Q: What does PBEsol give for Zr3LaSi4 (Pm) (biaxially strained by -2.25% in the (001) plane)?
A: The electronic DOS in a window of about ±0.2 eV centered on the Fermi energy is 0.440 states/eV per atom.

Task: estimate the PBE result for MoNbS2Se2 (P3m1) (biaxially strained by +1.6% in the (0001) plane).
Answer: electronic DOS in a window of about ±0.2 eV centered on the Fermi energy 0.488 states/eV per atom

Q: What does PBE give for BaSb2 (P6/mmm)?
A: The electronic DOS in a window of about ±0.2 eV centered on the Fermi energy is 0.563 states/eV per atom and the average band velocity magnitude at E_F is 5.077 10⁵ m/s.

Q: What does PBEsol give for Al2Ga (I4/mmm) (+1.6% strain along [100], no Poisson relaxation) (remark: doubtful: the k-mesh, or the interpolation on it, may be too coarse)?
A: The electronic DOS in a window of about ±0.2 eV centered on the Fermi energy is 0.359 states/eV per atom, the average band velocity magnitude at E_F is 13.22 10⁵ m/s, the strain energy per atom is 1.519 meV atom⁻¹ and the axial stress under uniaxial loading (tensile positive) is 2.100 GPa.

Q: What does PBE give for Nb4Cr2C3 (P-3m1) (remark: doubtful)?
A: The electronic DOS in a window of about ±0.2 eV centered on the Fermi energy is 0.666 states/eV per atom.

Task: estimate the GFN1-xTB (tight binding) result for GeSi4C4Sn (P3m1) (biaxially strained by +1.6% in the (11-20) plane).
Answer: electronic DOS in a window of about ±0.2 eV centered on the Fermi energy 0.106 states/eV per atom, strain energy per atom 7.247 meV atom⁻¹ and mean in-plane normal stress in the tension-positive convention 5.158 GPa

Task: estimate the PBE result for L12 PdNi3 (without spin polarization) (remark: doubtful: the average over energy may be far from the value at the Fermi level itself, and can even change the other way).
Answer: electronic DOS in a window of about ±0.2 eV centered on the Fermi energy 2.033 states/eV per atom

Q: What does BLYP give for PbSc2SrO6 (P4/mmm) (under 3 GPa)?
A: The electronic DOS in a window of about ±0.2 eV centered on the Fermi energy is 0.954 states/eV per atom.

Task: estimate the PBE result for AlGaNi2 (P4/mmm).
Answer: electronic DOS in a window of about ±0.2 eV centered on the Fermi energy 0.425 states/eV per atom and average band velocity magnitude at E_F 6.936 10⁵ m/s

Q: What does MS2 give for Pd2BaP2 (P4/mmm)?
A: The electronic DOS in a window of about ±0.2 eV centered on the Fermi energy is 0.236 states/eV per atom.

Task: estimate the PBE result for NiPd (R-3m) (-1.5% strain along [11-20], no Poisson relaxation).
Answer: electronic DOS in a window of about ±0.2 eV centered on the Fermi energy 1.613 states/eV per atom, average band velocity magnitude at E_F 2.831 10⁵ m/s, spin polarisation near the Fermi level -77.08 %, maximum site-projected spin moment 0.796 μ_B, strain energy per atom 2.839 meV atom⁻¹ and axial stress under uniaxial loading (tensile positive) -4.516 GPa

Q: What does revPBE give for CaF2-type nickel disilicide?
A: The electronic DOS in a window of about ±0.2 eV centered on the Fermi energy is 0.297 states/eV per atom and the average band velocity magnitude at E_F is 6.786 10⁵ m/s.

Q: What does TPSS give for ThOs2Si2 (I4/mmm)?
A: The electronic DOS in a window of about ±0.2 eV centered on the Fermi energy is 0.499 states/eV per atom.

Task: estimate the PBEsol result for Heusler MnRh2Si.
Answer: electronic DOS in a window of about ±0.2 eV centered on the Fermi energy 0.497 states/eV per atom, average band velocity magnitude at E_F 3.771 10⁵ m/s, spin polarisation near the Fermi level 3.71 %, Hill shear modulus 39.36 GPa, E_VRH 111.9 GPa and C11 248.0 GPa

Task: estimate the LDA result for Cd3CSe (Pmmm).
Answer: electronic DOS in a window of about ±0.2 eV centered on the Fermi energy 0.141 states/eV per atom

Q: What does LAK give for Ag2Ca2CTe (P-6m2) (remark: doubtful)?
A: The electronic DOS in a window of about ±0.2 eV centered on the Fermi energy is 0.021 states/eV per atom.

Task: estimate the PBE result for Ni2Co2SiGe3 (Pm) (-2% [010] uniaxial strain).
Answer: electronic DOS in a window of about ±0.2 eV centered on the Fermi energy 0.384 states/eV per atom

Task: estimate the PW91 result for Ru2SrPbO6 (Imm2).
Answer: electronic DOS in a window of about ±0.2 eV centered on the Fermi energy 0.493 states/eV per atom, spin polarisation near the Fermi level -24.57 % and maximum site-projected spin moment 1.165 μ_B

Q: What does PBE give for AgGeN (P63mc)?
A: The electronic DOS in a window of about ±0.2 eV centered on the Fermi energy is 0.050 states/eV per atom.

Q: What does PBE give for CoPt2Mn (P3m1) (remark: not the ground state)?
A: The electronic DOS in a window of about ±0.2 eV centered on the Fermi energy is 0.959 states/eV per atom, the average band velocity magnitude at E_F is 3.150 10⁵ m/s, the spin polarisation near the Fermi level is 2.27 % and the maximum site-projected spin moment is 3.308 μ_B.

Task: estimate the r2SCAN result for NbTaC (P3m1) (biaxially strained by -0.75% in the (0001) plane).
Answer: electronic DOS in a window of about ±0.2 eV centered on the Fermi energy 0.247 states/eV per atom

Measurements on SrRuO3 (Pnma) find an ordered moment of 1.4 μB (for Ru, neutron powder diffraction).
Task: estimate the WC result for tetragonal SRO (I4/mcm).
Answer: electronic DOS in a window of about ±0.2 eV centered on the Fermi energy 0.479 states/eV per atom, spin polarisation near the Fermi level -24.07 % and maximum site-projected spin moment 1.180 μ_B

Task: estimate the r2SCAN result for Au5Na (P6/mmm).
Answer: electronic DOS in a window of about ±0.2 eV centered on the Fermi energy 0.194 states/eV per atom

Q: What does LDA give for 3R-tantalum disulfide (R3m)?
A: The electronic DOS in a window of about ±0.2 eV centered on the Fermi energy is 0.745 states/eV per atom and the average band velocity magnitude at E_F is 2.777 10⁵ m/s.